According to r²SCAN, Nb2O3 [R-3] has a density ρ of 5.69 g/cm^3, an energy above the convex hull of competing phases of -24 meV atom⁻¹ and an atomization energy per atom of 6.86 eV per atom.
According to r2SCANh, double perovskite Ba2YBiO6 [Fm-3m] has an average volume per atom of 16 Å³/atom. As measured, it has a volume of 15.73 Å³/atom (diffraction).
At the r2SCAN+U level, orthorhombic K2Mn2S3O12 shows a maximum on-site magnetic moment of 4.29 Bohr magnetons, a saturation magnetization of 0.00 T and an energy of the lowest non-ferromagnetic order relative to the ferromagnetic state of -2 meV per magnetic atom.
According to r²SCAN, Bi4Ni3Pr3 [I-43d] has an E_f of -0.7 eV per atom.
At the r²SCAN level, Rb4P2O7 [Cm] shows an E_f of -2.4 eV per atom.
At the GGA-PBE level, Ba2AgO2Cl [R-3m] shows a density ρ of 4.69 g/cm^3, an energy above the convex hull of competing phases of -43 meV atom⁻¹ and an atomization energy per atom of 4.40 eV per atom.
According to rev-vdW-DF2, LaOI [P4/nmm] has an E_f of -2.9 eV per atom.
At the r²SCAN level, ilmenite TiCdO3 shows a density ρ of 5.85 g/cm^3, an energy above the convex hull of competing phases of -27 meV atom⁻¹ and an atomization energy per atom of 5.40 eV per atom. As measured, it has a density of 5.8 g/cm³ (ilmenite).
At the r2SCAN+U level, Co2WCl7 [Pm] shows an E_f of -1.1 eV per atom.
According to GGA-PBE, Nb5Ta5B7C3 [Amm2] has an E_f of -0.7 eV per atom.
According to r²SCAN, MoMnSr2O6 [I4/m] has an average volume per atom of 13 Å³/atom. As measured, MoMnSr2O6 (P21/c) has a volume of 12.81 Å³/atom (diffraction).
According to r2SCAN+rVV10, NiCs2O3 [Cmc21] has an E_f of -1.2 eV per atom.
According to r2SCAN+U, CoK2F6 [Fm-3m] has an energy required to liberate one F2 molecule of 2.02 eV per molecule and a mass loss as F2 in the first decomposition step of 7.6 %.
At the GGA-PBE level, TlSm [Cmcm] shows an E_f of -0.3 eV per atom.
At the r²SCAN level, Ru2LaKO6 [R32] shows a magnetic moment per atom of 0.4 μB per atom.
At the r2SCAN+rVV10 level, CsNaSn2Se5 [Cc] shows an average volume per atom of 31 Å³/atom.
At the HSE level, ZrNiS2 [Pnma] shows a calculated E_g (direct) of 0.64 eV.
At the vdW-DF-cx level, NaCu2TaSe4 [I-42m] shows an E_f of -0.5 eV per atom.
At the r²SCAN level, Ti2Li2O5 [C2/m] shows a density ρ of 3.55 g/cm^3, an energy above the convex hull of competing phases of 26 meV atom⁻¹ and an atomization energy per atom of 5.97 eV per atom. Experiment gives Ti2Li2O5 (cubic) a density of 3.5 g/cm³.
At the PBE0 level, PbKF3 [Cmc21] shows a magnetic moment per atom of 0.0 μB per atom.
According to r²SCAN, VCaSiO5 [Cc] has a maximum on-site magnetic moment of 0.73 Bohr magnetons, a saturation magnetization of 0.00 T and an energy of the lowest non-ferromagnetic order relative to the ferromagnetic state of -1 meV per magnetic atom.
According to HSE06+D3, pyrargyrite Ag3SbS3 [R3c] has a calculated E_g (direct) of 2.13 eV, a density ρ of 6.11 g/cm^3 and an energy above the convex hull of competing phases of 12 meV atom⁻¹. When it is measured, the density is 5.82 g/cm³ (pyrargyrite).
At the HSE level, layered perovskite TiLaLiO4 shows a magnetic moment per atom of 0.0 μB per atom.
At the r2SCAN+U level, NiCs4O2Cl3 [P21/m] shows an average volume per atom of 34 Å³/atom.
According to GGA-PBE, FeUSi2 [P21/m] has a magnetic moment per atom of 0.4 μB per atom.
According to r²SCAN, GdIr2Ge2 [P4/nmm] has a negative of the reaction energy for N2 uptake of 1.59 eV per molecule and a relative mass taken up as N2 in the first step of 1.7 %.
According to HSE, BaMgO2 [P3121] has a calculated band gap of 4.7 eV.
At the r2SCAN+rVV10 level, CrK2P2 [Ibam] shows an E_f of -0.5 eV per atom.
At the GGA-PBE level, the cubic ReO3(111) surface shows a surface formation energy of 0.7 J/m^2.
According to HSE, Ru2RbO5F [I41md] has a magnetic moment per atom of 0.0 μB per atom.
According to HSE, TiCu4Te4 [Amm2] has a calculated band gap of 0.0 eV.
According to r2SCAN+U+rVV10, KMnCl4 [P-1] has a bulk modulus B_0 of 20 GPa.